First-principles data

HSE06@PBE gives monoclinic Al4GaBN6 (space group Cm) (external pressure of 3 GPa) a calculated minimum direct band gap of 4.872 eV. PET-MAD-S 1.6 (machine-learned potential) predicts that a two-dimensional crystal of TaSe2 (uniaxially strained in-plane by +1%, normal to a shortest lattice vector) has a strain-induced change in total energy of 0.780 meV/atom and a uniaxial membrane stress (negative in compression) of 0.703 N/m. GGA-PBEsol predicts that trigonal NiPdSi (space group P3m1) has a V/N of 12.6 A^3/atom. GGA-PBEsol gives orthorhombic VInO4 (space group Cmcm) a ΔE (vs. C2/m phase) of -21.27 meV/atom. PBEsol+D3(BJ) gives AlBNP (space group P-6m2) a calculated band gap Eg of 0.68 eV. GGA-PBEsol predicts that tetragonal MnTiSr2O6 (space group P4/mmm) has a ΔEf of -2.84 eV/atom. r²SCAN gives hexagonal NbC (space group P63/mmc) a mean density of states in a window of roughly ±0.2 eV centred on EF of 0.413 states/eV per atom and an average band velocity magnitude at EF of 4.490 10⁵ m/s. r²SCAN predicts that a two-dimensional crystal of AsSbSTe2 (remark: doubtful) has a valence band maximum below the vacuum level of 5.80 eV. PET-OMat-S (machine-learned potential) gives hexagonal Ge3Si (space group P63mc) a min. optical phonon freq. at Γ (imag. as negative) of 52.87 1/cm. MACE-MPA-0 (machine-learned potential) predicts that tetragonal CrMoB2 (space group I41md) has a V/N of 9.4 A^3/atom. r²SCAN predicts that a sheet of SnSe (+2% biaxial strain in its plane) (remark: doubtful: it relaxed to a cell whose proportions differ from the given one's by over 8%) has a valence band maximum below the vacuum level of 4.96 eV. MACE-MPA-0 (machine-learned potential) predicts that hexagonal ScYO3 (space group P63/mmc) ([1-100] axis strained uniaxially by -0.8%) has a V/N of 13.8 A^3/atom. Measurements on HfS3 (P21/m) find a = 5.092, b = 3.595, c = 8.967 Å (diffraction, on the paper's own axes). Measurements on unstrained HfS3 (P21/m) find a density of 5.7 g/cm³. PBE+D3(BJ) predicts that HfS3 (space group P21/m) (-1% uniaxial strain along [001]) has a lattice parameter along the a axis of 5.049 Å, a unit cell dimension b of 3.577 Å, a c lattice constant of 8.787 Å, a calculated density of 5.790 g/cm^3, a mean NN distance of 2.332 Å and a minimum first-shell distance around Hf of 2.577 Å. r2SCAN+rVV10 gives orthorhombic Co2CaCO (space group Fmmm) (external pressure of 8 GPa) a mean density of states in a window of roughly ±0.2 eV centred on EF of 0.485 states/eV per atom. LDA+SOC predicts that cubic Sn (space group Pm-3m) has an average band velocity magnitude at EF of 13.66 10⁵ m/s. GGA-PBE predicts that orthorhombic TiSnPb2O6 (space group Pmm2) (remark: doubtful) has a directionally averaged hole effective mass (harmonic mean) of 0.688 m₀.